First-principles data

crystal	space group	functional	cell volume per atom [A^3/atom]	expt.
Zn24NbV15O64	Cm	r2SCAN meta-GGA	11.1	-
BaHf₄N₆	Cmcm	HSE06 hybrid DFT	13.5	-
Mg3Co2O7	P2/c	r2SCAN meta-GGA	9.4	-
Ag2CdGeSe4	Pc	r2SCAN+rVV10	26.0	-
A15 Mo₃Pt	Pm-3n	r2SCAN+rVV10	15.4	volume 15.50 Å³/atom (diffraction)
Fe₈Al	I4/mmm	r2SCAN meta-GGA	11.9	-
Gd₂ZrO₅	Cmcm	r2SCAN meta-GGA	16.2	-
CuP₂	P2₁/c	r2SCAN meta-GGA	16.0	volume 16.14 Å³/atom (diffraction)
KInO₂	R-3m	r2SCAN meta-GGA	14.5	-
Pr₂NbO₄(AsO₄)	I-4m2	r2SCAN meta-GGA	15.4	-
CaH	R-3m	rev-vdW-DF2	20.0	-
SrGa₂S₄	Cccm	r2SCAN+rVV10	23.4	-
Er₂MgCu₂	P4/mbm	r2SCAN meta-GGA	20.6	-
Pm2Ga2Se	R-3m	HSE06+D3	22.4	-
α-Zn₃V₂O₈	-	r2SCAN+D4	11.0	-
Zn₂PN₃	Cmc2₁	r2SCAN meta-GGA	10.4	-
CaRh2O4	Pnma	r2SCAN meta-GGA	10.8	volume 10.48 Å³/atom (diffraction)
ordered In₀.₇₅Ga₀.₂₅P	P-43m	r2SCAN+rVV10	24.0	-
CaCO3	P321	r2SCAN meta-GGA	12.3	CaCO3 (R-3c): volume 12.25 Å³/atom (295 K, diffraction)
stibioclaudetite (SbAsO₃)	-	HSE06+D3	15.5	volume 16.33 Å³/atom (diffraction)
GaSn2Bi	R3m	r2SCAN+rVV10	33.3	-
Hf₁₅PtC₈N₈	P1	DFT (PBEsol)	12.0	-
orthorhombic FeB₄	-	r2SCAN meta-GGA	7.1	volume 7.28 Å³/atom (diffraction)
A15 Mo3Si	Pm-3n	DFT (PBEsol)	14.4	volume 14.58 Å³/atom (diffraction)